A 2D sheet of ordered Sn0.5Ge0.5S (space group Pmc21, no. 26) (5 monolayers) was studied in HSE06@PBE, where its computed E_g (direct) equals 1.109 eV.

Within DFT (PBEsol), a Sn-for-In substitution (Sn_In) (3-fold site) in In2NAs (space group R3m, no. 160) (25% Sn-doped) is found to have a lattice parameter along the a axis of 3.931 Å, a unit-cell parameter c of 19.47 Å, an average of the 3 shortest interatomic distances from the doping site of 2.314 Å and a change in average atomic volume of 2.053 %.

Within DFT (PBE), a Cd-for-Ga substitution (Cd_Ga) in Cu2InGaSe4 (space group I-4, no. 82) (site fraction 1/4) is found to have a ΔE_sub of 0.45 eV.

Within DFT (PBE), Hf2TiSiO8 (space group I-4m2, no. 119) is found to have a mean atomic volume of 11.6 Å3/atom.

Within hybrid DFT (HSE06), a neutral Si vacancy (V_Si) (site 9 of 11) in GeSi11 (space group Cm, no. 8) (36-atom supercell) (remark: doubtful) is found to have a total spin magnetic moment of the cell of 2 Bohr magnetons.

An In-for-Ge substitution (In_Ge) in ilmenite-type MnGeO3 (space group R-3, no. 148) (site fraction 1/8) was studied in DFT-LDA, where its computed widest band gap in the vicinity of the Fermi level equals 0.737 eV and its computed energy of the lowest unoccupied state relative to the highest occupied state equals 0.000 eV.

Within HSE06@PBE, HfGeO4 (space group Cmmm) is found to have a computed electronic band gap of 3.56 eV.

A neutral Cu vacancy (V_Cu) in marcasite-type CuSe2 (Se-rich case, periodic cell with 24 atoms) was studied in DFT (PBE) (remark: doubtful: it includes the strain energy of another functional's geometry), where its ΔE_f equals 0.28 eV.

B2PN (space group Cm, no. 8) was studied in DFT (PBEsol), where its theoretical Vickers hardness (H_v, empirical model) equals 33.04 GPa, its isotropic aggregate V_P equals 12.78 km s⁻¹, its polycrystalline transverse sound velocity equals 8.215 km s⁻¹ and its Debye temperature Θ_D from the average sound velocity equals 1315 K.

Within DFT (PBEsol), a neutral N vacancy (V_N) (5-fold site) in YAl2N3 (space group Cmc21, no. 36) (36-atom supercell) is found to have a greatest distance moved by any host atom of 0.180 Å.

Within DFT (PBEsol), MgCdZn2O4 (space group P3m1) (remark: without LO-TO splitting) is found to have a top zone-centre optical mode of 597 1/cm.

Within PET-OMAD-S+D3(BJ) (machine-learned potential), rock-salt ScN (space group Fm-3m, no. 225) is found to have a shear modulus (VRH average) of 175.5 GPa, a VRH-averaged elastic modulus E of 409.4 GPa, an elastic constant C11 of 450.2 GPa, an elastic constant C12 of 81.76 GPa, an elastic constant C44 of 169.8 GPa and a ν (Hill average) of 0.167.

Within rev-vdW-DF2, the (11-20) surface of AlB2-type TaB2 (space group P6/mmm) (9.3 Å film) is found to have a N(E) within ~0.2 eV of E_F of 0.282 states/eV per atom.

The (010) facet of ordered In0.25Ga0.75N (space group Cm, no. 8) (t_film = 6.5 Å) was studied in PET-OMAD-S+D3(BJ) (machine-learned potential), where its surface energy γ equals 1.97 J/m2.

Within rVV10, ordered Sn0.75Ge0.25I2 (space group R-3m, no. 166) is found to have a mean atomic volume of 40.5 Å3/atom.

Within DFT (r2SCAN), the (11-20) facet of HfSiC2 (space group R3m, no. 160) (t_film = 8.2 Å) is found to have a surface energy γ of 1.64 J/m2.

Within HSE06@PBE, neutral Ge on the Si site (Ge_Si) (site 2 of 2) in ordered Ge0.5Si2.5N4 (space group I-4, no. 82) (28-atom supercell) is found to have a computed widest band gap in the vicinity of the Fermi level of 5.097 eV and a computed energy of the lowest unoccupied state relative to the highest occupied state of 5.097 eV.

The (010) facet of ordered Sn0.5Si0.5O2 (space group Cmmm, no. 65) (t_film = 9.8 Å) was studied in DFT (r2SCAN), where its ionisation energy equals 7.31 eV.

As measured, PdSi (Pnma) has a = 5.599, b = 3.381, c = 6.133 Å (diffraction, on the paper's own axes) and a density of 7.693 g/cm³ (MnP type, X-ray density). Within DFT (PBEsol), orthorhombic PdSi is found to have a lattice parameter along the a axis of 5.545 Å, a lattice constant b of 3.452 Å, a unit-cell parameter c of 6.076 Å, a mass density of 7.681 g cm⁻³, a nearest-neighbor distance averaged over all atoms of 2.430 Å and a mean separation ⟨d⟩ between silicon and its 8 closest neighbors of 2.566 Å.

Experiment gives InTe (I4/mcm) a density of 6.29 g/cm³ (298 K). InTe (space group C2/m, no. 12) was studied in DFT (PBEsol), where its lattice parameter along the a axis equals 12.24 Å, its lattice constant b equals 4.437 Å, its unit-cell parameter c equals 4.768 Å, its mass density equals 6.609 g cm⁻³, its nearest-neighbor distance averaged over all atoms equals 2.862 Å and its conventional-cell β equals 109.8 degrees.

Within DFT (r2SCAN), O substituting for F in CaF2 (space group Fm-3m) (1 in 32) is found to have a lattice parameter along the a axis of 5.445 Å, an average of the 4 shortest interatomic distances from the doping site of 2.382 Å and a change in average atomic volume of 0.313 %.

The (11-20) facet of CoNiCu2Al6 (space group P3m1, no. 156) (t_film = 8.1 Å) was studied in DFT (r2SCAN) (remark: doubtful), where its N(E) within ~0.2 eV of E_F equals 0.378 states/eV per atom.

A Sb-for-Si substitution (Sb_Si) (site 2 of 2) in HfSnSi2O8 (space group I-4m2, no. 119) (site fraction 1/6) was studied in DFT (PBEsol), where its lattice parameter along the a axis equals 6.553 Å, its unit-cell parameter c equals 6.155 Å, its average of the 4 shortest interatomic distances from the doping site equals 1.964 Å and its change in average atomic volume equals 2.710 %.

ordered Hf0.75Ti0.25Se2 (space group P2/m, no. 10) was studied in PBE+D3(BJ), where its computed energy of the lowest unoccupied state relative to the highest occupied state equals 0.000 eV.